DFT results

| compound | symmetry | system | expt. | functional | remark | result |
|---|---|---|---|---|---|---|
| α-Si3N4 | P31c | C substituting for N (site 1 of 4), 1 in 16 | - | DFT-PBE | - | lattice constant a 7.857 Å; lattice constant c 5.696 Å; mean distance from the doped site to its 3 nearest neighbours 1.828 Å; change in volume per atom 1.441 % |
| AuGe2 | Fm-3m | (311) surface, 9.3 Å film | - | PET-MAD-S 1.6 (machine-learned potential) | - | surface energy 0.74 J/m² |
| GeSiO4 | C2221 | - | - | PBE0@PBE | - | computed smallest direct gap 7.177 eV |
| Ba2Mn3As2O2 | I-4m2 | point defect Ge_As, site fraction 1/8 | - | DFT-PBE | - | density of states within about 0.4 eV of the Fermi level 0.289 states/eV per atom; net spin moment of the cell 17.82 μB; largest spin moment on one atom 3.939 μB |
| MgWO4(110) | I41/amd | slab thickness = 4.8 Å | - | DFT-PBEsol | - | electron affinity 3.83 eV |
| CrPS4 | - | two-dimensional structure | - | LAK | doubtful: it includes the strain energy of another functional's geometry | formation energy -0.64 eV per atom |
| NbW2S4Se2 | Cm | point defect I_S (site 3 of 4), site fraction 1/12 | - | optB88-vdW | - | density of states within about 0.4 eV of the Fermi level 0.233 states/eV per atom |
| Ca3MgCl8 | C2/m | - | - | PBE+D3(BJ) | - | hole mass (harmonic mean over directions) 1.296 m_e; shear modulus (Hill average) 10.00 GPa; Young's modulus (Hill average) 25.32 GPa; highest zone-centre vibration of the computed cell 300.1 cm⁻¹; energy of mixing from MgCl2 and CaCl2 in the P-3m1 structure 14.41 meV/atom; Poisson's ratio (Hill average) 0.266 |
| OsSbS | P21/c | - | - | PET-OMAD-S (machine-learned potential) | - | volume 18.3 Å³ per atom |
| ordered In0.4Ga0.6P(11-20) | R3m | slab thickness = 7.9 Å | - | DFT-PBEsol | - | ionization potential 5.31 eV |
| YScNb2O8 | P2 | neutral point defect Nb_i, 24-atom supercell, referenced to the pure elements | - | DFT (LDA) | doubtful: it includes the strain energy of another functional's geometry | formation energy 2.29 eV |
| NaTaO3 | R-3 | - | NaTaO3 (Pnma): volume 12.54 Å³/atom (diffraction) | DFT-PBEsol | - | volume 12.9 Å³ per atom |
| β-Ga2O3(100) | C2/m | slab thickness = 6.1 Å | electron affinity 4 eV (single crystal, (100) face, photoemission spectroscopy) | HSE06@PBE | - | electron affinity 4.72 eV |
| ordered Mg0.5Zn0.5O | Pmn21 | - | Mg0.5Zn0.5O (alloy, P63mc): band gap 4.5 eV (film) | SCAN | - | computed smallest direct gap 2.303 eV |
| Zn3Ge(100) | I4/mmm | slab thickness = 6.0 Å | - | PET-OMat-S (machine-learned potential) | - | surface energy 0.60 J/m² |
| AlGaPBr | - | two-dimensional structure | - | DFT-r2SCAN | - | ionization potential 5.59 eV |
| β-NaFeO2-type MgSiN2(010) | - | slab thickness = 13.0 Å | - | HSE06@PBE | - | ionization potential 6.40 eV |
| Mg3Cd3S3Te2Se | P31m | - | - | GLLB-SC | - | mean electron effective mass 0.20 electron masses |
| MnCoPdNi | Pmm2 | (110) surface, 6.5 Å film | - | DFT-PBE | - | surface energy 1.60 J/m² |
| CoAgSi2 | Pmc21 | - | - | r2SCAN+rVV10 | doubtful: it includes the strain energy of another functional's geometry | formation energy -0.01 eV per atom |
| FeB-type TiSi(001) | - | slab thickness = 9.9 Å | - | DFT-PBEsol | - | work function 4.13 eV |
| PtPdSi2(100) | Pmn21 | slab thickness = 7.1 Å | - | DFT-PBEsol | - | work function 4.84 eV |
| ordered GaP0.25Sb0.75 | Amm2 | neutral point defect P_i, 32-atom supercell | - | DFT-PBEsol | - | largest shift of a host atom 1.328 Å |
| TaWS2Se2 | P3m1 | neutral point defect W_Se (next to 3 W), 24-atom supercell, referenced to the pure elements | - | r2SCAN+rVV10 | - | formation energy 5.59 eV |
| TiRh | R-3m | - | - | vdW-DF-cx | - | density of states within about 0.2 eV of the Fermi level 0.966 states/eV per atom; mean Fermi velocity 4.330 10⁵ m/s |
| Mg3STe2 | P3m1 | (11-20) surface, 10.9 Å film | - | HSE06@PBE | - | ionization potential 6.15 eV |
| ordered Zr0.5Ti0.5N(11-20) | P-6m2 | slab thickness = 4.6 Å | - | DFT-PBE | - | surface energy 2.39 J/m² |
| In2AlAsSb2 | P3m1 | ε_biaxial = +2%, strain plane (0001) in the ordered-cell basis | - | WC | - | computed gap between filled and empty levels 0.019 eV |
| Th2Sn3Bi3 | R-3m | - | - | DFT-PBEsol | - | density of states within about 0.4 eV of the Fermi level 0.582 states/eV per atom |
| Cs2CdPbF6 | Fm-3m | neutral point defect V_Cs, 40-atom supercell | - | DFT-PBEsol | - | mean outward shift of the defect site's first shell of neighbours 0.175 Å; largest shift of a host atom 0.176 Å |
| NaCr2S4(110) | P2/m | slab thickness = 14.9 Å | - | DFT-PBE | - | mean distance to the nearest neighbour 2.395 Å; distance between the film's outermost nuclei 13.98 Å; shortest distance between two atoms 2.194 Å |
| cubic Laves phase ScNi2 | - | neutral point defect V_Ni, in the nickel-rich limit, using a cell of 24 atoms | - | DFT (LDA) | doubtful: it includes the strain energy of another functional's geometry | formation energy 2.53 eV |